DFT results

* HoPd5Ge (P4/mmm): PBEsol, at 300 K with vibrations V(300 K) from PBEsol including phonons 16.41 Å^3/atom
* NbWB₂ (Amm2, no. 38): PBEsol, at 300 K with vibrations V(300 K) from PBEsol including phonons 10.77 Å^3/atom
* LiLa₃Bi₅ (P6₃/mcm, no. 193): PBEsol, at 300 K with vibrations V(300 K) from PBEsol including phonons 29.57 Å^3/atom
* LiAgTe (P4/nmm, no. 129): PBEsol, at 300 K with vibrations V(300 K) from PBEsol including phonons 21.78 Å^3/atom
* Zn2Al (Cmmm): PBEsol, at 300 K with vibrations V(300 K) from PBEsol including phonons 15.29 Å^3/atom
* rock-salt LaAs (Fm-3m): PBEsol, at 300 K with vibrations V(300 K) from PBEsol including phonons 28.78 Å^3/atom; vs experiment: volume 28.72 Å³/atom (diffraction)
* La₄Ge₃ (I4̄3d, no. 220): PBEsol, at 300 K with vibrations V(300 K) from PBEsol including phonons 28.30 Å^3/atom
* CaDyReH₆ (F4̄3m, no. 216): PBEsol, at 300 K with vibrations V(300 K) from PBEsol including phonons 10.23 Å^3/atom
* Mg2Pd5CdPb2 (I4/m): PBEsol, at 300 K with vibrations V(300 K) from PBEsol including phonons 17.54 Å^3/atom
* TiNb₂GeC₂ (P6₃/mmc, no. 194): PBEsol, at 300 K with vibrations V(300 K) from PBEsol including phonons 12.71 Å^3/atom
* MgRhB₄ (Cmmm, no. 65): PBEsol, at 300 K with vibrations V(300 K) from PBEsol including phonons 9.42 Å^3/atom
* Tb₄Sb₃ (I4̄3d, no. 220): PBEsol, at 300 K with vibrations V(300 K) from PBEsol including phonons 27.15 Å^3/atom; vs experiment: volume 27.44 Å³/atom (diffraction)
* TiTcRuSb (P4/nmm, no. 129): PBEsol, at 300 K with vibrations V(300 K) from PBEsol including phonons 15.28 Å^3/atom
* TlPb₂Bi (P4/mmm, no. 123): PBEsol, at 300 K with vibrations V(300 K) from PBEsol including phonons 30.77 Å^3/atom
* ErPO₄ (Cmcm, no. 63): PBEsol, at 300 K with vibrations V(300 K) from PBEsol including phonons 11.79 Å^3/atom; vs experiment: ErPO4 (I41/amd): volume 11.73 Å³/atom (diffraction)
* Y₂Ru₃Ge₅ (Ibam, no. 72): PBEsol, at 300 K with vibrations V(300 K) from PBEsol including phonons 17.37 Å^3/atom
* AgZn₇ (Fm3̄m, no. 225): PBEsol, at 300 K with vibrations V(300 K) from PBEsol including phonons 14.71 Å^3/atom
* Th₅SiBi₃ (P6₃/mcm, no. 193): PBEsol, at 300 K with vibrations V(300 K) from PBEsol including phonons 28.74 Å^3/atom
* Ti₂AlB₂ (P6̄m2, no. 187): PBEsol, at 300 K with vibrations V(300 K) from PBEsol including phonons 11.97 Å^3/atom
* D022 HfAl₃: PBEsol, at 300 K with vibrations V(300 K) from PBEsol including phonons 17.10 Å^3/atom
* LaIr₂Ge₂ (P4/nmm, no. 129): PBEsol, at 300 K with vibrations V(300 K) from PBEsol including phonons 18.50 Å^3/atom
* TmPd₂Si₂ (I4/mmm, no. 139): PBEsol, at 300 K with vibrations V(300 K) from PBEsol including phonons 16.54 Å^3/atom
* antiperovskite Ho₃AlC: PBEsol, at 300 K with vibrations V(300 K) from PBEsol including phonons 22.26 Å^3/atom
* Ho5Ru2Cu3 (R-3m): PBEsol, at 300 K with vibrations V(300 K) from PBEsol including phonons 19.20 Å^3/atom
* ZrBeB (I4₁md, no. 109): PBEsol, at 300 K with vibrations V(300 K) from PBEsol including phonons 11.60 Å^3/atom
* LaTcSi3 (I4mm): PBEsol, at 300 K with vibrations V(300 K) from PBEsol including phonons 18.36 Å^3/atom
* NaAu₂Si₂ (I4/mmm, no. 139): PBEsol, at 300 K with vibrations V(300 K) from PBEsol including phonons 18.83 Å^3/atom
* MgCu4P2 (P42/mnm): PBEsol, at 300 K with vibrations V(300 K) from PBEsol including phonons 13.54 Å^3/atom
* half-Heusler LiCdP: PBEsol, at 300 K with vibrations V(300 K) from PBEsol including phonons 18.65 Å^3/atom
* NaZr₃N₄ (Pm3̄m, no. 221): PBEsol, at 300 K with vibrations V(300 K) from PBEsol including phonons 11.78 Å^3/atom
* Hf₅Ge₃C (P6₃/mcm, no. 193): PBEsol, at 300 K with vibrations V(300 K) from PBEsol including phonons 16.81 Å^3/atom
* HoHf3TaC5 (R3m): PBEsol, at 300 K with vibrations V(300 K) from PBEsol including phonons 12.54 Å^3/atom